Computed values

## stannite-type Cu2HgSnS4
HISS results
calculated width of the largest electronic gap close to E_F: 1.367 eV
calculated energy separation between the highest filled and lowest empty states: 1.367 eV
measured: optical gap = 0.9 eV (at an unstated temperature)

## KAl2NbO6 (C2/c)
HISS+SOC results
calculated bandgap: 6.59 eV

## HfZr2Ti3Sn3 (Amm2)
r2SCAN+SOC results
V/N: 20.7 Å³/atom

## Ce2N2Se (P-3m1)
DFT (PBEsol) results
calculated bandgap: 0.88 eV